Computed values

formula	space group	system	method	remark	result	lab value
AgGaTe2O8	C2/m	-	r²SCAN50	-	calculated minimum vertical band gap 6.074 eV	-
Pb6S5Te	C2/m, #12	-	r²SCAN+rVV10	-	volume 28 Å3/atom	-
SnGe9	Imm2	-	HSE12	doubtful	calculated energy gap 0.6 eV	Ge0.9Sn0.1 (alloy, Fd-3m): smallest direct gap = 0.53 eV (film, 59 nm, 82 K, photovoltage spectroscopy)
NiTiGe	P-6m2, #187	using the TiIrGe cell parameters	r²SCAN	-	wavenumber of the lowest-lying optical phonon at the Brillouin zone centre (negative if imaginary) 121.3 cm-1	-
NbBiO4	Cmc2_1, #36	+2% biaxial strain in (001), no Poisson relaxation	DFT-LDA	-	calculated minimum vertical band gap 2.708 eV	unstrained NbBiO4 (P-1): band gap = 3.36 eV (powder, diffuse reflectance)
YBa	Pmmn, #59	-	GGA-PBEsol	-	calculated energy gap 0.0 eV	-
K2SrO2	C2/m, #12	-	r²SCAN+D3(BJ)	doubtful: it relaxed to a cell whose proportions differ from the given one's by over 8%	Γ-point frequency of the computational cell's topmost phonon branch 400.0 cm-1	-
Sn2Ba3O7	Cmmm, #65	-	r²SCAN	-	me* 0.32 m_e	-
B1 BaTe	-	-	PBEsol0	-	calculated energy gap 2.8 eV	-
Ta6C5	C2/m, #12	-	MACE-MPA-0 (machine-learned potential)	-	bulk modulus K 300 GPa	-
A-La2O3	-	+3% uniaxial strain parallel to [11-20]	optB88-vdW	-	total energy per atom referenced to zero strain 4.229 meV per atom; σ (uniaxial, tension positive) 2.800 GPa	-
double perovskite TaAlSr2O6	Fm-3m, #225	-	optB88-vdW	-	volume 12 Å3/atom	-
AgSrSb	P-6m2, #187	-	GGA-PBEsol	-	volume 28 Å3/atom	AgSrSb (P63/mmc): volume = 27.93 Å³/atom (diffraction)
AlMoTi2	P4/mmm, #123	-	GGA-PBEsol	-	volume 16 Å3/atom	-
Sb3GaSe3STe2	Cm, #8	-	PET-OMAD-S+D3(BJ) (machine-learned potential)	doubtful: the cells may differ in a second way, such as a distortion that only some of them made, so their differences needn't come from the stated change	ΔH_mix relative to Sb3GaSe4Te2 (Cm) and Sb3GaS4Te2 (Cm) 11.02 meV per atom	-
Ga2Sr3O6	I4/mmm, #139	-	r²SCAN	-	volume 14 Å3/atom	-
Ga4GeO4	I-4	-	GGA-PBEsol	-	calculated minimum vertical band gap 0.920 eV	-
Nb2CuSb3	P-4m2, #115	-	DFT-LDA	-	near-Fermi-level density of states (DOS, window half-width ≈ 0.2 eV) 0.569 states/eV per atom; GH 85.80 GPa; isotropic Young's modulus in the Voigt–Reuss–Hill (VRH) scheme 214.7 GPa; c11 220.5 GPa; c12 113.0 GPa; c13 92.20 GPa	-
Nb2HfS6	P-31m, #162	-	rVV10	-	near-Fermi-level density of states (DOS, window half-width ≈ 0.2 eV) 0.589 states/eV per atom; GH 29.06 GPa; isotropic Young's modulus in the Voigt–Reuss–Hill (VRH) scheme 71.82 GPa; c11 144.9 GPa; c12 33.55 GPa; c13 13.14 GPa	-
GaPt2TiSr	I-4m2, #119	-1.5% isotropic strain within the (001) plane	DFT-LDA	-	volume 19 Å3/atom	-
NiAs-type TiAs	P63/mmc	-	r²SCAN	-	300 K lattice-scattering resistivity in the basal plane 48.80 micro-ohm cm; e-ph resistivity at 300 K (I ∥ c) 21.35 micro-ohm cm; e-ph coupling constant 0.337; average distance an electron travels between collisions at 300 K 4.069 nm	-
Li3Au	Pm-3m, #221	-	DFT-LDA	-	calculated energy gap 0.0 eV	-
Au3AgLi4S4	C2/m, #12	-	HSE	-	calculated energy gap 2.2 eV	-
GaPd2Mn	Fm-3m, #225	-	HSE	-	E_form -0.8 eV/atom	formation enthalpy = -218 kJ/mol (L21)
Sr2SI2	P-3m1, #164	-	PET-OMAD-S+D3(BJ) (machine-learned potential)	-	bulk modulus K 24 GPa	-
VHfI6	P-31m, #162	-	PET-OMat-S+D3(BJ) (machine-learned potential)	not the ground state	bulk modulus K 12 GPa	-
ordered LaMg0.5Cd0.5	P4/mmm, #123	-	GGA-PBEsol	-	volume 29 Å3/atom	-
Cu3AuSc4	P4/mmm, #123	-	GGA-PBEsol	without LO-TO splitting	highest Γ-point phonon frequency 251 cm-1	-
Al6P5As	C222, #21	-	PET-OMAD-S (machine-learned potential)	-	E_form -0.5 eV/atom	-
BeS	P42/mnm	-	HSE06+BSE	-	refractive index n at 589 nm with electron-hole interaction 2.365	-
Na2YAgBr6	R3	-	r²SCAN	-	bulk modulus K 13 GPa	-
Ba2V3O9	P21	+1% biaxial strain in the (001) plane	HSE	-	calculated energy gap 2.9 eV	-